{"formula": "La2ScRuO6", "sg": "P4/mmm", "xc": "r2SCAN", "remark": "doubtful", "spin polarization near E_F [%]": -94.60, "highest spin magnetic moment among all atomic sites [μB]": 0.786}
{"formula": "LiBe2Ge2", "sg": "P4/nmm, no. 129", "xc": "PET-OMAD-S (machine-learned potential)", "average volume per atom [Å³ per atom]": 14.2}
{"formula": "In3PAsSb", "sg": "Cm, no. 8", "case": "ε_biax = -3.6% in the (001) plane", "xc": "PBEsol", "average volume per atom [Å³ per atom]": 28.7}
{"formula": "Sn3Si2GeO12", "sg": "P2", "case": "at 10 GPa", "xc": "r2SCAN", "remark": "without LO-TO splitting", "maximum zone-center phonon frequency (no LO-TO splitting) [1/cm]": 1044}
{"formula": "ZnGeAl", "sg": "P4mm, no. 99", "case": "same cell size and shape as ZnLiAl", "xc": "PBE", "remark": "doubtful", "electronic density of states near the Fermi level (within about 0.2 eV) [states/eV per atom]": 0.378, "mean Fermi velocity ⟨v_F⟩ [10⁵ m/s]": 10.37}
{"formula": "ordered Ba0.5Sr0.5HfO3", "sg": "P4/mmm, no. 123", "case": "ε_biax = -2% in the (001) plane", "xc": "PBE", "lattice strain Δd/d_0 of the (001) planes [%]": 0.976}
{"formula": "ordered Cd0.8Hg0.2S", "sg": "P3m1, no. 156", "xc": "PET-MAD-S 1.6 (machine-learned potential)", "average volume per atom [Å³ per atom]": 25.5}
{"formula": "1T-HfSe2", "sg": "P-3m1", "case": "-1.5% uniaxial strain along [11-20], other dimensions held", "xc": "LDA", "remark": "without LO-TO splitting", "maximum zone-center phonon frequency (no LO-TO splitting) [1/cm]": 223}
{"formula": "L12 Pd3Fe", "xc": "EAM (force field)", "isotropic shear modulus μ (Hill approximation) [GPa]": 58.63, "isotropic Young's modulus in the Voigt–Reuss–Hill (VRH) scheme [GPa]": 160.0, "C11 [GPa]": 242.1, "C12 [GPa]": 174.0, "C44 [GPa]": 84.29, "Poisson's ratio (Voigt–Reuss–Hill average)": 0.364, "expt.": "C11 = 206 GPa (L12 ordered (Cu3Au type), 80 K), C44 = 90 GPa (L12 ordered (Cu3Au type), 80 K)"}
{"formula": "ordered CdTe0.5Se0.5", "sg": "P-4m2, no. 115", "case": "ε_biax = -1.5% in the (001) plane", "xc": "PBEsol+D3(BJ)", "average volume per atom [Å³ per atom]": 30.1}
{"formula": "ordered Hf0.75Zr0.25O2", "sg": "P-42m, no. 111", "xc": "PBE", "remark": "doubtful", "harmonic mean of the directional hole effective masses [m_0]": 1.279}
{"formula": "ordered Zr0.25Ti0.75Se2", "sg": "Cmmm, no. 65", "xc": "PBE", "remark": "without LO-TO splitting", "maximum zone-center phonon frequency (no LO-TO splitting) [1/cm]": 289}
{"formula": "Sc3GaC", "sg": "Pm-3m", "xc": "PET-OMAD-S (machine-learned potential)", "E_f [eV per atom]": -0.72}
{"formula": "Zr3Si5C8", "sg": "P-4, no. 81", "case": "ε_biax = +1% in the (100) plane", "xc": "MS2", "m_e* [m_0]": 0.51}
{"formula": "In8SnSiO16", "sg": "P-1", "case": "at 6 GPa", "xc": "PBEsol", "lattice parameter a [Å]": 6.378, "cell length b [Å]": 6.336, "lattice parameter c [Å]": 8.503, "calculated density [g/cc]": 6.721, "average nearest-neighbor distance ⟨d_NN⟩ [Å]": 1.982, "⟨d_NN⟩ (Sn site, 2-fold coordination) [Å]": 1.986}
{"formula": "ordered InSe0.5S0.5", "sg": "P-6m2, no. 187", "xc": "PET-MAD-S 1.6+D3(BJ) (machine-learned potential)", "lowest zone-centre optic mode frequency (negative when imaginary) [1/cm]": 20.60}